rhombohedral InSc₃O₆ (R-3, rhombohedral) by PBE (remark: doubtful: it includes the strain energy of another functional's geometry) -> enthalpy of formation -3.01 eV/atom
PbFCl-type BaFBr by PBE+D3 -> calculated E_gap 4.83 eV [experimental value: band gap = 8.3 eV (excitation spectrum threshold)]
tetragonal BaSr₂Ta₃O₉ (P4/mmm, tetragonal) by SCAN (remark: doubtful: it includes the strain energy of another functional's geometry) -> enthalpy of formation -3.14 eV/atom
MgZnO2 (R3m), -1.6% biaxial strain in the (0001) plane by PBEsol -> ΔE vs. the undeformed cell 5.141 meV/atom, half-trace of the in-plane stress tensor (compression negative) -4.210 GPa
hexagonal ScRuGe (P-62m, hexagonal) by PBEsol -> average volume per atom 15.8 A^3/atom
tetragonal HCl (I4mm, tetragonal), under 2 GPa by rev-vdW-DF2 -> calculated Eg (direct) 5.122 eV
cubic SrTiO₃, +1.6% (001) biaxial strain by GW (G0W0 from PBE) -> calculated E_gap 3.06 eV [experimental value: unstrained SrTiO3 (cubic perovskite, Pm-3m): band gap = 3.2 eV]
Si3C2Ge (P63mc) by LDA (remark: doubtful: the average over energy may be far from the value at the Fermi level itself, and can even change the other way) -> density of states N(E) averaged over approximately EF ± 0.4 eV 0.273 states/eV per atom
orthorhombic Fe₂HfSi₂ (Pbcm, orthorhombic), -4.5% (100) biaxial strain by PBE -> average volume per atom 12.3 A^3/atom
tetragonal AgCuSe (P4/nmm, tetragonal), uniaxially strained by +1% along [110] by PET-OMAD-S (machine-learned potential) -> ΔE vs. the undeformed cell 0.143 meV/atom, longitudinal stress in uniaxial tension (+) or compression (−) 0.260 GPa
monoclinic InCrBr₃ (P2₁/c, monoclinic), -1.5% (001) biaxial strain by rev-vdW-DF2 -> calculated E_gap 0.27 eV
ZrWGe4 (P2), +1.5% biaxial strain in the (001) plane, other dimensions held by r2SCAN+SOC -> density of states N(E) averaged over approximately EF ± 0.4 eV 0.345 states/eV per atom